With DFT (PBEsol), we obtain for BiFeO3 (C2/m) (remark: not the ground state) a DOS near EF (about ±0.4 eV) of 0.577 states/eV per atom, a spin polarisation in the vicinity of the Fermi level of -54.26 % and a largest single-site spin moment (m_max) of 2.777 Bohr magnetons. In experiments on BiFeO3 (R3c), the ordered moment is 3.9 μB (for Fe, give or take 0.2, including the spin that spreads onto neighbouring oxygen, at 5 K, by inelastic neutron scattering, on a single crystal).
Calculations on Mn2FeTe3 (#167) (at 2 GPa) with DFT (PBEsol) yield a DOS near EF (about ±0.4 eV) of 1.101 states/eV per atom, a spin polarisation in the vicinity of the Fermi level of -32.33 % and a largest single-site spin moment (m_max) of 2.350 Bohr magnetons.
With DFT (PBE), we obtain for hexagonal FeGe (spins ferromagnetic) a DOS near EF (about ±0.4 eV) of 0.808 states/eV per atom, a spin polarisation in the vicinity of the Fermi level of -52.75 % and a largest single-site spin moment (m_max) of 1.369 Bohr magnetons. When FeGe (B35-type hexagonal kagome (CoSn type), P6/mmm) is measured, the ordered moment is 1.5 μB (single crystal, for Fe, neutron scattering).
With DFT (PBEsol), we obtain for Cu2FeSnSe4 (#42) (-2.4% biaxial strain in the (100) plane, other dimensions held) a DOS near EF (about ±0.4 eV) of 0.402 states/eV per atom and a largest single-site spin moment (m_max) of 2.966 Bohr magnetons.
Calculations on W3Ru8Al (R3m) with DFT (PBE) yield a DOS near EF (about ±0.4 eV) of 1.163 states/eV per atom.
Calculations on Ta5W3C8 (#166) with DFT (PBEsol) yield a DOS near EF (about ±0.4 eV) of 0.364 states/eV per atom.
Calculations on ZrNbGe2S8 (#71) with DFT (PBE) yield a DOS near EF (about ±0.4 eV) of 0.256 states/eV per atom.
Calculations on HfZrNb2O8 (#115) (+2% biaxial strain in the (001) plane) with MS2 (remark: doubtful: the average over energy may be far from the value at the Fermi level itself, and can even change the other way) yield a DOS near EF (about ±0.4 eV) of 0.497 states/eV per atom.
Calculations on Pd4SiGe3 (#11) (at 12 GPa) with DFT (PBE) yield a DOS near EF (about ±0.4 eV) of 0.264 states/eV per atom.
Calculations on InLiSe (#12) (at 4 GPa) with DFT (r2SCAN) yield a DOS near EF (about ±0.4 eV) of 0.134 states/eV per atom.
Calculations on InLiO (P4/mmm) with DFT (PBE) yield a DOS near EF (about ±0.4 eV) of 0.183 states/eV per atom.
Calculations on Hf3CN2 (#182) (+2.4% biaxial strain in the (0001) plane, other dimensions held) with TPSS yield a DOS near EF (about ±0.4 eV) of 0.294 states/eV per atom.
With DFT (PBEsol), we obtain for ScCoTe (P-43m) (remark: doubtful) a DOS near EF (about ±0.4 eV) of 0.610 states/eV per atom.
Calculations on HfRu2IrO8 (#47) (+1.5% biaxial strain in the (100) plane) with DFT (r2SCAN) yield a DOS near EF (about ±0.4 eV) of 0.548 states/eV per atom.
With SCAN, we obtain for Ge4TeS3Se4 (P3m1) a DOS near EF (about ±0.4 eV) of 0.242 states/eV per atom.
Calculations on HfSi (Pnma) (on the lattice of TiSi) with DFT (PBEsol) yield a DOS near EF (about ±0.4 eV) of 0.225 states/eV per atom.